DFT results

Crystal  Symmetry  Case  Functional  Remark  Result  experiment
B3 MgO  -  -  rigid-ion Morse (force field)  -  energy relative to the rocksalt structure 158.8 meV/atom  -
ordered Mg$_{0.375}$Zn$_{0.625}$O  Cm  -0.5% [100] uniaxial strain  DFT-PBEsol  -  lattice constant a 21.30 Å; lattice constant b 3.267 Å; lattice constant c 5.640 Å; density 4.628 g/cm³; mean distance to the nearest neighbour 1.971 Å; shortest distance from O to its first shell of neighbours 1.961 Å  -
Ba$_2$F$_2$Mn$_2$OSe$_2$  I4/mmm  non-spin-polarized  HSEsol  -  calculated band gap 0.00 eV  -
CuInSSe  I2$_1$2$_1$2$_1$  (001) in-plane biaxial strain of -4.5%  DFT (LDA)  -  lattice constant a 5.309 Å; lattice constant b 5.324 Å; lattice constant c 11.90 Å; density 5.714 g/cm³; mean distance to the nearest neighbour 2.321 Å; shortest distance from Se to its first shell of neighbours 2.377 Å  -
rock-salt ClLi  Fm$\bar{3}$m  -  GW (G0W0 from PBE)  -  calculated smallest direct gap 8.973 eV  band gap = 9.4 eV (rock salt, mostly low-temperature values)
ordered Si$_{3.5}$Ge$_{1.5}$C$_2$  Cm  +3% [001] uniaxial strain  PET-OMAD-S (machine-learned potential)  -  volume 14.2 Å³/atom  -
Bi$_2$GeS$_2$Te$_2$  -  two-dimensional (2D) nanosheet  DFT-PBEsol  doubtful  electron affinity 4.85 eV  -
GeIn$_2$O$_7$Si  Cm  -  mBJ  -  electron effective mass 0.40 m_e  -
Sn2SSe2Te  P3m1  +1% biaxial strain in the (0001) plane  PBE+D3(BJ)  -  density of states within about 0.2 eV of the Fermi level 0.217 states/eV per atom; energy relative to the unstrained cell 1.521 meV/atom; mean in-plane stress, positive in tension 0.952 GPa  -
RuSi$_2$  Fm$\bar{3}$m  -  DFT-r2SCAN  -  volume 14.9 Å³/atom  -
Ta  Im$\bar{3}$m  -  DFT-r2SCAN  -  density of states within about 0.2 eV of the Fermi level 1.267 states/eV per atom; mean Fermi velocity 6.117 10⁵ m/s  -
CrF$_{11}$TlV$_2$  C2/m  -  DFT-r2SCAN  -  largest spin moment on one atom 2.840 μB  -
Ba$_2$CaO$_9$Ti$_3$  Cmmm  -  DFT-PBEsol  doubtful  hole mass (harmonic mean over directions) 1.162 m_e  -
ordered Sn$_{0.2}$Si$_{0.8}$C  P3m1  -2% [0001] uniaxial strain  MACE-MPA-0 (machine-learned potential)  -  volume 11.5 Å³/atom  -
Co$_5$Ge$_4$Ni$_3$  Pmm2  -  AM05  -  magnetic moment 0.06 μB/atom  -
O$_4$TaW  P$\bar{4}$2$_1$m  -  PET-OMat-S (machine-learned potential)  doubtful: it relaxed to a cell whose proportions differ from the given one's by over 8%  lowest optical phonon at the zone centre (negative if imaginary) 108.1 cm⁻¹  -
HgPb$_4$Se$_5$  I4/mmm  -  LAK  doubtful  density of states within about 0.2 eV of the Fermi level 0.032 states/eV per atom  -
ordered Cd$_{0.25}$Hg$_{0.75}$Se  P$\bar{4}$3m  (001) in-plane biaxial strain of -1%  DFT-PBEsol  -  energy relative to the unstrained cell 0.664 meV/atom; mean in-plane stress, positive in tension -0.378 GPa  -
AlGaIn3N8Y3  Cm  +2.4% uniaxial strain parallel to [001]  r2SCAN+rVV10  -  hole mass (harmonic mean over directions) 1.150 m_e  -
Ge$_2$SiTi$_3$  P6$_3$/mmc  -  DFT-PBE  -  density 5.062 g/cm³; mean distance to the nearest neighbour 2.582 Å; lattice constant a 3.565 Å; lattice constant c 18.89 Å; mean distance from the Ge site to its 6 nearest neighbours 2.581 Å  -
CoPt$_2$RuSi$_4$  Pm  -  SevenNet-0 (machine-learned potential)  -  volume 14.0 Å³/atom  -
ScGa2Al3N6  P3m1  -  DFT-r2SCAN  doubtful: it includes the strain energy of another functional's geometry  formation energy -1.33 eV/atom  -
ordered CdS$_{0.5}$Se$_{0.5}$  P4/nmm  -  DFT (LDA)  -  volume 20.5 Å³/atom  -
O$_5$Ta$_2$  Pmm2  -  DFT-r2SCAN  -  calculated smallest direct gap 3.123 eV  O5Ta2 (Amm2): band gap = 4.0 eV (powder, diffuse reflectance)